Simulation summary

cubic perovskite SrSiO3, tin incorporated on the silicon sublattice, site fraction 1/8 | r2SCAN+D3(BJ)-ATM | substitutional energy: 3.1 eV
Hf1 Sc14 Ti1 (space group Amm2, No. 38), neutral titanium interstitial, 32-site supercell | DFT (r2SCAN) | near-Fermi-level density of states (DOS, window half-width ≈ 0.4 eV): 1.396 states/eV per atom
Ir4 La4 Pd1 Zn3 (space group P2/m, No. 10) | DFT (PBEsol) | volume: 19 Å³/atom
As1 Ru4 S4 Sb3 (space group P1, No. 1) | PET-OMAD-S (machine-learned potential) | bulk modulus K: 138 GPa
VW7 (space group P4/mmm) | DFT (PBEsol) | near-Fermi-level density of states (DOS, window half-width ≈ 0.4 eV): 0.431 states/eV per atom
Cl2 I1 Na1 (space group P63/mmc, No. 194), (11-20) slab, 10.9 Å thick layer | hybrid DFT (HSE06) | calculated bandgap energy: 2.8 eV
Sr2UCoO6 (space group Fm-3m) | PBEsol+U | net magnetic moment μ: 0.3 μ_B/atom
Al1 Ni2 Pt6, film with its surfaces parallel to the (001) planes, ~8 Å thick, indexed on the ordered crystal's axes | PBEsol+SOC | work function φ: 5.3 eV
beta-InSe (space group P63/mmc, No. 194) | r2SCAN+D3(BJ) | lattice parameter along the a axis: 4.020 Å | unit-cell edge length c: 17.04 Å; vs measured: a = 4.005, c = 16.66 Å (beta polytype, hexagonal, single crystal, X-ray diffraction)
CoNi3 (space group R-3m), (10-10) surface, 4.2 Å film | hybrid DFT (HSE06) (remark: doubtful: it includes the strain energy of another functional's geometry) | surface energy: 1.7 J m-2
B4 MgSe, zirconium incorporated on the magnesium sublattice, site fraction 1/36 | hybrid DFT (HSE06) | calculated widest DOS gap near the Fermi level EF: 2.843 eV | calculated HOMO-LUMO energy gap ΔEHL: 0.749 eV | total magnetization of the cell: 2 μ_B | largest single-site spin moment (m_max): 1.250 μ_B; vs measured: undoped MgSe (zinc blende, F-43m): band gap 4.05 eV (300 K)
S2 Sc5 Se2 Si1 (space group C2/m, No. 12) | hybrid DFT (HSE06) | near-Fermi-level density of states (DOS, window half-width ≈ 0.4 eV): 0.358 states/eV per atom | Sc5SiSe4–Sc5SiS4 mixing energy (I4/m endmembers as reference): 10.15 meV per atom
Ag4 In4 Se7 Te1 (space group P1, No. 1) | DFT (PBEsol) | volume: 28 Å³/atom
Mn1 O4 Pd1, 2D sheet | DFT (PBEsol) | CBM depth below vacuum: 6.7 eV
Ge2 N4 Si1 (space group I-42d, No. 122) | PBEsol+D3(BJ) | calculated widest DOS gap near the Fermi level EF: 2.597 eV | calculated HOMO-LUMO energy gap ΔEHL: 2.597 eV
Na4 O5 U1 (space group I4/m, No. 87), (001) slab, 9.2 Å thick layer | TASK | CBM depth below vacuum: 1.4 eV
LaW8C9 (space group R3m), close pair | BEEF-vdW | near-Fermi-level density of states (DOS, window half-width ≈ 0.4 eV): 0.307 states/eV per atom
Fe4 Hf1 Zr1 (space group F-43m, No. 216) | DFT (PBEsol) | lattice parameter along the a axis: 6.920 Å
Ag1 Cu9 (space group Cmmm, No. 65) | DFT (PBEsol) | lowest zone-centre optic mode frequency (negative when imaginary): 96.31 cm-1
Ge2 N8 Si3 Zr1 (space group Imm2, No. 44), arsenic incorporated on the nitrogen sublattice (next to 1 Ge and 3 Si), site fraction 1/16 | DFT (PBEsol) | substitutional energy: 3.7 eV
C1 Ge1 Si1 (space group I-4m2, No. 119), (100) slab, 5.0 Å thick layer | PET-OMat-S (machine-learned potential) | surface energy: 1.4 J m-2
Cr1 Ga1 Pd14 (space group P4/mmm, No. 123), neutral palladium vacancy (site 3 of 5), 32-atom supercell, elemental reference states | hybrid DFT (HSE06) (remark: doubtful: it includes the strain energy of another functional's geometry) | formation enthalpy: 1.5 eV
CrSnO4 (space group I-4m2), (100) surface, 5.7 Å film | DFT (PBEsol) | near-Fermi-level density of states (DOS, window half-width ≈ 0.2 eV): 0.358 states/eV per atom | spin polarisation near the Fermi level: 100 % | largest single-site spin moment (m_max): 1.830 μ_B
Pt5 S4 Se6 (space group P-3m1, No. 164) | rVV10 | near-Fermi-level density of states (DOS, window half-width ≈ 0.4 eV): 0.268 states/eV per atom
F6 Sr1 Ti1 (space group Fm-3m, No. 225) | DFT (PBEsol) | lowest zone-centre optic mode frequency (negative when imaginary): 18.86 cm-1
C1 N1 Ta2 (space group P-3m1, No. 164), neutral tantalum vacancy (next to 3 C and 3 N), 32-site supercell | vdW-DF3-opt2 | near-Fermi-level density of states (DOS, window half-width ≈ 0.4 eV): 0.435 states/eV per atom
tetragonal Rb2TeI6, neutral iodine vacancy (3-fold site), 36-site supercell | AM05 | total magnetization of the cell: 1 μ_B | largest single-site spin moment (m_max): 0.298 μ_B
Pt3 S4 Se4 Ta1 (space group P3m1, No. 156), bromine incorporated on the sulfur sublattice (site 4 of 4), site fraction 1/12 | r2SCAN+D3(BJ) | lattice parameter along the a axis: 3.601 Å | unit-cell edge length c: 22.02 Å | average distance from the dopant site to its 3 nearest neighbors: 2.840 Å | lattice volume change on a per-atom basis: 0.906 %
rock-salt USb, (001) slab, 9.1 Å thick layer | DFT (PBEsol) | work function φ: 3.7 eV
Co6 Sc1 Ti5 (space group Immm, No. 71) | PET-OMat-S (machine-learned potential) | volume: 14 Å³/atom
Co2 Ge3 (space group C2/c, No. 15) | r2SCAN+rVV10 | calculated bandgap energy: 0.0 eV
ZnMoN2 (space group P63mc), (11-20) surface, 7.2 Å film | optB88-vdW (remark: doubtful: it includes the strain energy of another functional's geometry) | surface energy: 2.7 J m-2